DFT results

Task: estimate the DFT-PBEsol result for PbFCl in P63/mmc, No. 194 (remark: doubtful).
Answer: electron effective mass 0.59 m_e

Task: estimate the PET-OMAD-S (machine-learned potential) result for Mg2Pt3O8 (magnesium platinum oxide) in P63mc, No. 186 (remark: without LO-TO splitting).
Answer: highest zone-center phonon 651 cm-1

Task: estimate the DFT-PBE result for GeSn2N4 in Pm, No. 6.
Answer: volume 15.4 Å³/atom

Q: What does DFT-PBEsol give for Zr6NiZn in Pm-3 (+1.6% uniaxial strain along [111], other dimensions held)?
A: The density of states within about 0.2 eV of the Fermi level is 1.296 states/eV per atom, the energy relative to the unstrained cell is 1.826 meV/atom and the uniaxial stress, positive in tension is 1.999 GPa.

When unstrained Cr2N (P-31m) is measured, the volume is 9.97 Å³/atom (diffraction).
Q: What does DFT-PBEsol give for hexagonal Cr2N ((0001) in-plane biaxial strain of +1.5%)?
A: The volume is 9.5 Å³/atom.

Task: estimate the DFT-r2SCAN result for ZrSn2SiO8 in P3m1, No. 156 (remark: doubtful: it includes the strain energy of another functional's geometry).
Answer: formation energy -2.22 eV/atom

Q: What does DFT-HSE06 give for ordered In0.5Al1.5BN3 in P3m1, No. 156?
A: The calculated band gap is 2.04 eV.

Task: estimate the HSEsol result for Na2O (sodium oxide) in Pnma, No. 62 (ε_[100] = +3%, uniaxial) (remark: doubtful: it includes the strain energy of another functional's geometry).
Answer: energy relative to the unstrained cell 7.557 meV/atom

Task: estimate the DFT (LDA) result for Zr5Al2C3 in R-3m.
Answer: density of states within about 0.2 eV of the Fermi level 0.285 states/eV per atom

Task: estimate the CHGNet 0.3.0 (machine-learned potential) result for AgBiSeTe in R3m (-2.4% biaxial strain in the (11-20) plane).
Answer: volume 31.8 Å³/atom

Q: What does optB88-vdW give for AuAs3 (gold arsenide) in P4/mmm, No. 123 (remark: doubtful: it includes the strain energy of another functional's geometry)?
A: The formation energy is 0.13 eV/atom.

Q: What does PBE+D3(BJ) give for Al3PAs2 in P3m1, No. 156?
A: The hole mass (harmonic mean over directions) is 0.273 m_e.

In experiments on unstrained RuAl (Pm-3m), the volume is 13.39 Å³/atom (diffraction).
Task: estimate the DFT-PBEsol result for B2 RuAl in Pm-3m (-2% biaxial strain in the (001) plane).
Answer: volume 12.9 Å³/atom

Q: What does optB88-vdW give for PdAu3Cu intermetallic in P3m1, No. 156?
A: The density of states within about 0.2 eV of the Fermi level is 0.338 states/eV per atom.

Q: What does PW91 give for beta-Ge3N4 ((0001) in-plane biaxial strain of +1%)?
A: The calculated band gap is 1.44 eV.

Q: What does MACE-MPA-0 (machine-learned potential) give for Sb2AlP2As in P3m1 (remark: doubtful: it relaxed to a cell whose proportions differ from the given one's by over 8%)?
A: The volume is 29.0 Å³/atom.

Q: What does DFT-PBEsol give for layered LiMoO2 in R-3m, No. 166?
A: The density of states within about 0.2 eV of the Fermi level is 0.248 states/eV per atom and the mean Fermi velocity is 6.752 10⁵ m/s.

Q: What does SevenNet-l3i5 (machine-learned potential) give for ordered Ta0.75Nb0.25NO in Cm, No. 8 ((100) in-plane biaxial strain of -3%)?
A: The volume is 13.5 Å³/atom.

Q: What does PBE+D3(BJ) give for SnMoS4 (tin molybdenum sulfide) in P-6m2, No. 187 (remark: without LO-TO splitting)?
A: The highest zone-center phonon is 426 cm-1.

Q: What does DFT-PBEsol give for Ga3Te2S in P-3m1, No. 164?
A: The formation energy is -0.25 eV/atom.

Q: What does DFT-PBE give for YLuO3 (yttrium lutetium oxide) in P63/mmc, No. 194 (ε_[0001] = -2.4%, uniaxial)?
A: The calculated smallest direct gap is 3.099 eV.

Experiment gives MgTiO3 (R-3) a volume of 10.25 Å³/atom (diffraction).
Task: estimate the rev-vdW-DF2 result for ilmenite-type MgTiO3.
Answer: volume 10.5 Å³/atom

Task: estimate the MACE-MPA-0 (machine-learned potential) result for Pt3Ag intermetallic in Pm-3m, No. 221.
Answer: bulk modulus 186 GPa

Q: What does r2SCAN+rVV10 give for RuCo3GeSi3 in R3 (+1.5% biaxial strain in the (0001) plane)?
A: The magnetic moment is 0.17 μB/atom.

Q: What does DFT (LDA) give for K4Cl3Br in Pmmm?
A: The formation energy is -2.06 eV/atom.

When unstrained BaTiO3 (P4mm) is measured, the volume is 12.81 Å³/atom (298 K, diffraction).
Task: estimate the MACE-MPA-0 (machine-learned potential) result for tetragonal BaTiO3 in P4mm, No. 99 (ε_[001] = -0.5%, uniaxial).
Answer: volume 13.4 Å³/atom

Q: What does DFT-PBEsol give for Li2NbOsO6 in R-3?
A: The calculated band gap is 0.00 eV.

Task: estimate the vdW-DF-C09 result for CsKMgSe2 (cesium potassium magnesium selenide) in P-4m2, No. 115.
Answer: formation energy -1.01 eV/atom

Q: What does vdW-DF-C09 give for SrAl2HfO6 (strontium aluminum hafnium oxide) in R32, No. 155 (remark: doubtful: it includes the strain energy of another functional's geometry)?
A: The formation energy is -3.43 eV/atom.

Task: estimate the DFT-PBE result for GeSiN2O in Cm (-1.5% biaxial strain in the (001) plane).
Answer: energy relative to the unstrained cell 5.496 meV/atom and mean in-plane stress, positive in tension -3.986 GPa

Q: What does MACE-MPA-0 (machine-learned potential) give for FeTi2CSn in P4/mmm, No. 123 (remark: not the ground state; without LO-TO splitting)?
A: The highest zone-center phonon is 652 cm-1.

Task: estimate the PET-MAD-S 1.6 (machine-learned potential) result for ZrAgGe (zirconium silver germanide) in I4/mmm, No. 139 (ε_[110] = +0.5%, uniaxial).
Answer: energy relative to the unstrained cell 0.370 meV/atom and uniaxial stress, positive in tension 1.236 GPa